When orthorhombic VClBr3 (space group Pmn21) (2 GPa) is calculated with r2SCAN+D3(BJ), the maximum local spin moment is 0.974 μ_B. When tetragonal ScPtPdZn (space group I-4m2) is calculated with PET-OMat-S (machine-learned potential), the bulk elastic modulus is 135 GPa. When tetragonal Na2CdSnSe4 (space group I-4) (keeping the Na2CdSnS4 lattice) is calculated with HSE06, the calculated lowest direct band-gap energy E_dir is 2.558 eV. We ran SCAN on tetragonal YScNb2Ge2 (space group P4mm) and found that its density of states within about 0.2 eV of the Fermi energy is 1.009 states/eV per atom. We ran LDA on SnGeSi2O8 (space group P2/m) and found that its me* is 0.34 m₀. When AuInSb (space group P4/nmm) is calculated with OFR2, the density of states within about 0.2 eV of the Fermi energy is 0.337 states/eV per atom. When rhombohedral Ca2OS (space group R-3m) is calculated with PBEsol+D3(BJ), the me* is 0.48 m₀. We ran WC on trigonal LaCoPoO6 (space group P312) (remark: doubtful) and found that its harmonic mean of the directional hole effective masses is 3.020 m₀. When cubic gallium niobate (space group F-43m) is calculated with optB88-vdW, the formation energy from the elements is -2.40 eV atom⁻¹. When tetragonal RaAu2I6 (space group I4/mmm) is calculated with PBEsol, the formation energy from the elements is -0.79 eV atom⁻¹. We ran r2SCANh+SOC on rhombohedral Mg3Zn4Te7 (space group R3m) and found that its calculated bandgap is 2.14 eV. When orthorhombic HfNbMo2C4 (space group Cmmm) is calculated with PET-MAD-S 1.6 (machine-learned potential), the mean atomic volume is 11.0 Å³ per atom. When monoclinic Ti2MoC (space group C2/m) (keeping the Ti2NbC lattice) is calculated with r2SCAN, the nearest-neighbor distance averaged over all atoms is 2.295 Å and the mean Mo-site bond distance (CN = 10) is 2.948 Å. When rhombohedral Ga2PbBr6 (space group R3) ((0001) plane strained biaxially by -3%) is calculated with SevenNet-0+D3(BJ) (machine-learned potential), the energy difference ΔE with respect to the unstrained lattice is 5.751 meV/atom and the half-trace of the in-plane stress tensor (compression negative) is -1.028 GPa. When orthorhombic magnesium selenate (space group Cmcm) is calculated with PBEsol, the formation energy from the elements is -1.51 eV atom⁻¹. As measured, MgSeO4 (phase not stated) has a formation enthalpy of -968.51 kJ/mol (298 K). We ran WC on NbTiC2 (space group Pmmn) (on the lattice of ZrTiC2) and found that its calculated bandgap is 0.00 eV. We ran LDA on tetragonal Sc2GaSi2 (space group P4/mbm) and found that its formation energy from the elements is -0.75 eV atom⁻¹. When tetragonal NbRh2Cu (space group P4/mmm) is calculated with LDA, the density of states within about 0.2 eV of the Fermi energy is 0.245 states/eV per atom and the mean magnitude of the group velocity on the Fermi surface is 5.043 10⁵ m/s. When 1T-hafnium diselenide (space group P-3m1) ((0001) plane strained biaxially by -2.4%) is calculated with TASK, the calculated bandgap is 0.96 eV. Experimentally, unstrained HfSe2 (P-3m1) has a band gap of 1.1 eV. When triclinic InGaBi2O8 (space group P-1) is calculated with MACE-MPA-0 (machine-learned potential), the softest optical mode frequency at q = 0 (negative if unstable) is 80.78 cm⁻¹. When BaLaO2Cl (space group P4mm) is calculated with PET-MAD-S 1.6+D3(BJ) (machine-learned potential), the C44 is 6.57 GPa and the Hill-averaged Poisson ratio is 0.347. We ran WC on monoclinic GaPV2O8 (space group C2/m) (remark: doubtful: it includes the strain energy of another functional's geometry) and found that its formation energy from the elements is -2.08 eV atom⁻¹. We ran r2SCAN+D3(BJ) on tetragonal SrGaAlTe4 (space group P4/nbm) and found that its mean atomic volume is 32.8 Å³ per atom. We ran r2SCAN on trigonal W2HfSi2C5 (space group P3m1) (keeping the W2TiSi2C5 lattice) and found that its calculated bandgap is 0.00 eV. We ran HSE06 on EuAuGe (space group P-6m2) and found that its net spin moment is 2.33 μB/atom. When orthorhombic K2MgH3F (space group Immm) (6 GPa) is calculated with r2SCAN, the static dielectric constant is 5.7. When tetragonal MgZnCuInS4 (space group I-4) (under +2.25% shear between [001] and [110]) is calculated with r2SCAN, the calculated lowest direct band-gap energy E_dir is 1.373 eV. We ran r2SCAN on monoclinic Y4GeO8 (space group C2/m) and found that its formation energy from the elements is -3.29 eV atom⁻¹. We ran r2SCAN on monoclinic BaSrMo2O8 (space group Pm) ((100) plane strained biaxially by -0.8%) and found that its calculated lowest direct band-gap energy E_dir is 4.344 eV. Experiment gives BaSrMo2O8 (alloy, I41/a) a band gap of 4.71 eV (nanostructure, UV-visible absorption). When Ca6MgCd3In2 (space group I4mm) is calculated with HSE03, the calculated bandgap is 0.00 eV. We ran optPBE-vdW on rhombohedral ZnPb3Te4 (space group R3m) and found that its mean atomic volume is 42.1 Å³ per atom. When BCT-zinc oxide is calculated with rSCAN, the mean atomic volume is 12.4 Å³ per atom. In experiments on ZnO (P63mc), the volume is 11.90 Å³/atom (298 K, diffraction).